Simulation summary

crystal & symmetry & theory & result & observed \\
\hline
ordered In0.75Al0.25Sb & #115 & PBEsol & density 5.366 g/cm³; mean distance to the nearest neighbour 2.769 Å; lattice constant a 4.551 Å; lattice constant c 12.83 Å; mean distance from the Sb site to its 4 nearest neighbours 2.784 Å & - \\
SrPd & Cmcm & PBEsol & density 6.142 g/cm³; mean distance to the nearest neighbour 2.937 Å; lattice constant a 4.215 Å; lattice constant b 11.15 Å; lattice constant c 4.463 Å; mean distance from the Sr site to its 7 nearest neighbours 3.172 Å & a = 4.19, b = 11.31, c = 4.52 Å (on the paper's own axes) \\